Computed values

When Br2ICl in C2/m is calculated with HSE06+D3, the calculated energy gap is 2.3 eV. We ran HSE06 hybrid DFT on AgAlTi in #71 and found that its calculated energy gap is 0.0 eV. When ordered Al<sub>0.75</sub>In<sub>0.25</sub>P<sub>0.75</sub>As<sub>0.25</sub> in #25 is calculated with HSE06 hybrid DFT, the calculated energy gap is 2.1 eV. When AgLiMg<sub>2</sub> in #225 (in the unit cell of Mg<sub>2</sub>PtAg) is calculated with HSE06 hybrid DFT, the calculated energy gap is 0.0 eV. We ran DFT (PBEsol) on CsIF6 in R-3 (+2% biaxial strain in the (10-10) plane) and found that its calculated energy gap is 4.1 eV. We ran B3LYP on O<sub>3</sub>W in #113 (ε<sub>biax</sub> = +0.75% in the (001) plane) and found that its calculated energy gap is 3.1 eV. In the lab, unstrained O3W (monoclinic, P21/c) shows a band gap of 2.8 eV. We ran HSE06 hybrid DFT on B4PAs2Sb in R3m and found that its calculated energy gap is 1.1 eV. When ordered Ga<sub>0.6</sub>Al<sub>0.4</sub>N in #119 (external pressure of 2 GPa) is calculated with DFT (PBEsol), the calculated energy gap is 2.5 eV. As measured, Ga0.6Al0.4N (alloy, wurtzite, P63mc) has a band gap of 4.22 eV (film, 295 K, optical transmission). We ran revM06 on GeLi<sub>2</sub>SeTe in #11 and found that its calculated energy gap is 3.0 eV. When Be<sub>2</sub>MgSe<sub>3</sub> in #9 (in the unit cell of MgBe<sub>2</sub>S<sub>3</sub>) is calculated with RS-DDH, the calculated energy gap is 3.4 eV. We ran evGW@r2SCAN on AuC<sub>2</sub>Rb in #131 and found that its calculated energy gap is 4.1 eV. We ran r2SCAN meta-GGA on BiCa<sub>2</sub>I in #166 and found that its calculated energy gap is 1.4 eV. We ran HISS on GeNbTi in #189 and found that its calculated energy gap is 0.0 eV. When FeSi<sub>2</sub> in #136 (in the unit cell of FeGe<sub>2</sub>) is calculated with evGW0@r2SCAN, the calculated energy gap is 1.0 eV. Experiment gives unstrained FeSi2 (orthorhombic β, Cmce) a band gap of 0.85 eV (298 K, direct). We ran PBEsol+D3 on CH<sub>4</sub> in #15 (external pressure of 4 GPa) and found that its calculated energy gap is 8.1 eV. We ran HSE06 hybrid DFT on AsBa<sub>2</sub>Cl in #123 and found that its calculated energy gap is 0.4 eV. We ran HSE06 hybrid DFT on La3Al2 in Immm and found that its calculated energy gap is 0.0 eV. When C<sub>4</sub>HfNb<sub>2</sub>V in #139 is calculated with DFT-LDA, the calculated energy gap is 0.0 eV. We ran optB86b-vdW on AuBa<sub>2</sub>In<sub>3</sub> in #8 (under biaxial strain of +3% in the (001) plane, other dimensions fixed) and found that its calculated energy gap is 0.0 eV. When CoIrSi<sub>2</sub>Sr<sub>2</sub> in #115 is calculated with AM05, the calculated energy gap is 0.0 eV. We ran DFT (PBEsol) on TlAgSe in P4/nmm (remark: doubtful: the gap is so narrow that the bands may be crossed or inverted) and found that its calculated energy gap is 0.1 eV. We ran HSE06 hybrid DFT on CrRu<sub>3</sub> in #221 and found that its calculated energy gap is 0.0 eV. We ran r2SCAN+SOC on Hf2ScCu3Al6 in C2/m and found that its calculated energy gap is 0.0 eV. When ordered Hf<sub>0.5</sub>Ti<sub>0.5</sub>SiO<sub>4</sub> in #119 is calculated with GW (G₀W₀@HSE06), the calculated energy gap is 5.0 eV.